Task: estimate the PBE+D3(BJ) result for zinc-blende SeZn (F-43m).
Answer: volume per atom 22.6 A^3/atom
In experiments on it, the volume is 22.55 Å³/atom (diffraction).

Q: What does DFT (PBEsol) give for ordered RuGe0.5Si0.5(001) (P21) (9.7 Å film)?
A: The WF is 4.67 eV.

Q: What does revPBE+D3(BJ) give for a substitutional S impurity at the N site in willemite-II N4Si3 (1 in 16)?
A: The computed widest band gap in the vicinity of the Fermi level is 3.008 eV and the computed occupied-unoccupied gap is 0.000 eV.
Experimentally, undoped N4Si3 (amorphous) has a band gap of 5.0 eV (approximate value).

Q: What does PBE+D3 give for the (10-10) surface of GaAl5N6 (P31m) (14.1 Å film) (remark: doubtful: it includes the strain energy of another functional's geometry)?
A: The surface energy γ is 2.52 J/m2.

Q: What does rev-vdW-DF2 give for a sheet of MnTiS2Br2 (Pmm2) (2 layers)?
A: The mean NN distance is 2.462 Å, the geometric thickness (center to center of the outermost atoms) is 13.14 Å and the mean interlayer spacing ⟨d⟩ is 7.688 Å.

Task: estimate the PBE+D3(BJ) result for a neutral W-on-Mo antisite (next to 6 Se) in MoS2Se2W (P3m1) (36-atom cell).
Answer: average outward relaxation of the first-neighbor shell around the defect 0.005 Å and maximum displacement of a host atom from its unrelaxed position 0.005 Å

Task: estimate the rev-vdW-DF2 result for a sheet of In4TeSeS2 (Pm) (1 layer).
Answer: mh* (harmonic average over directions) 0.268 mₑ

Task: estimate the r2SCAN meta-GGA result for Sb substituting for Te (site 1 of 2) in Mg2Cd2SeTe3 (C2) (5.56% Sb).
Answer: total magnetization of the cell 1 μ_B and maximum site-projected spin moment 0.243 μ_B

Task: estimate the DFT (PBEsol) result for a (100)-oriented film of HfO2 (about 12 Å thick, with S for the outermost O).
Answer: E_vac − E_VBM 6.49 eV

Task: estimate the PBE+D3(BJ) result for a substitutional Cl impurity at the Se site in ordered WS1.75Se0.25 (P3m1) (1 in 4).
Answer: lattice parameter a 3.160 Å, lattice parameter c 24.49 Å, avg. dopant–NN distance (3 neighbors) 2.510 Å and volume change per atom -0.340 %

Q: What does PBE0@PBE give for B1 OZn(001) (12.8 Å film)?
A: The computed min. direct gap is 4.490 eV.
In the lab, bulk OZn (P63mc) shows a band gap of 3.2 eV (bulk).

Q: What does DFT (PBE) give for a substitutional Co impurity at the Fe site in Fe2Ni2PdPt3 (Cmmm) (12.5% Co)?
A: The D(E) averaged from about 0.4 eV below to about 0.4 eV above EF is 0.981 states/eV per atom, the spin polarization around the Fermi energy is -51.77 %, the total magnetization of the cell is 36.7 μ_B and the maximum site-projected spin moment is 3.211 μ_B.

Task: estimate the DFT (PBEsol) result for a neutral W-on-Mo antisite in MoSi6W2 (C222) (36-atom cell, from the pure elements).
Answer: defect formation energy 0.61 eV

Task: estimate the DFT (PBEsol) result for bcc Fe(111) (Im-3m) (5.6 Å film).
Answer: mean NN distance 2.345 Å and vertical distance between the film's topmost and bottommost nuclei 4.628 Å

Task: estimate the SevenNet-l3i5+D3(BJ) (machine-learned potential) result for Cs2CdS2O6 (R-3m).
Answer: bulk modulus K 32 GPa

Task: estimate the DFT (PBEsol) result for Cl3Cs2I3Pt (R3m).
Answer: computed min. direct gap 1.137 eV

Task: estimate the PET-OMat-S (machine-learned potential) result for Zn(001) (Fm-3m) (9.6 Å film).
Answer: surface energy γ 0.79 J/m2
Experimentally, Zn (P63/mmc) has a mean surface energy of 0.83 J/m² (solid at melting point).

Task: estimate the rVV10 result for AlCl2CrO2 (Pmm2).
Answer: maximum site-projected spin moment 2.356 μ_B

Task: estimate the DFT-LDA result for Nb8As5P3 (P1).
Answer: D(E) averaged from about 0.4 eV below to about 0.4 eV above EF 0.292 states/eV per atom

Q: What does DFT (PBE) give for C substituting for N (site 6 of 8) in GeSi2N4 (Pm) (1 in 16)?
A: The lattice parameter a is 7.827 Å, the b-axis length is 3.003 Å, the lattice parameter c is 7.854 Å, the avg. dopant–NN distance (3 neighbors) is 1.833 Å and the volume change per atom is 1.305 %.

Q: What does HSE06 hybrid DFT give for ordered Ga0.8Al0.2P (R3m)?
A: The computed min. direct gap is 2.714 eV.

Q: What does DFT-LDA give for the (111) surface of vacancy-ordered double perovskite Cs2SnCl6 (Fm-3m) (17.9 Å film)?
A: The conduction band minimum below the vacuum level is 4.35 eV.

Task: estimate the PBE+D3(BJ) result for a two-dimensional crystal of ordered AlTe0.5Se0.5 (R3m) (1 layer).
Answer: energy of cleavage 0.28 J/m2

Q: What does DFT (PBEsol) give for IrRuSe4 (P21/c)?
A: The ΔEf is -0.39 eV/atom.

Task: estimate the DFT (PBE) result for a (10-10)-oriented film of NiTe2 (about 10 Å thick, with Cl for the outermost Te).
Answer: D(E) averaged from about 0.2 eV below to about 0.2 eV above EF 0.529 states/eV per atom

Task: estimate the DFT (PBEsol) result for a (110) film of NiAg (about 8 Å thick, with Li for the outermost Ag).
Answer: magnetic moment per atom 0.16 μB/atom

Task: estimate the DFT (PBE) result for FeHfSe(110) (F-43m) (10.1 Å film) (remark: doubtful).
Answer: computed bandgap 0.00 eV

Q: What does DFT (PBEsol) give for the (11-20) surface of SrCaO2 (P-6m2) (6.8 Å film)?
A: The mean NN distance is 2.272 Å, the vertical distance between the film's topmost and bottommost nuclei is 5.377 Å and the minimum interatomic distance is 2.208 Å.

Task: estimate the r2SCAN meta-GGA result for the (001) surface of rutile GeO2 (P42/mnm) (7.2 Å film).
Answer: computed bandgap 1.19 eV
When bulk GeO2 (rutile, P42/mnm) is measured, the band gap is 4.68 eV (10 K, optical absorption).

Q: What does DFT-LDA give for a two-dimensional crystal of ordered SnS0.5Se0.5 (Pmc21) (2 layers) (remark: doubtful)?
A: The E_vac − E_VBM is 4.65 eV.

Task: estimate the DFT (PBEsol) result for the (110) surface of Sc4GaN5 (C2/m) (5.9 Å film).
Answer: conduction band minimum below the vacuum level 2.41 eV

Q: What does DFT (PBE) give for ordered Zn0.25Cd0.75O (P-43m)?
A: The ΔEf is -1.09 eV/atom.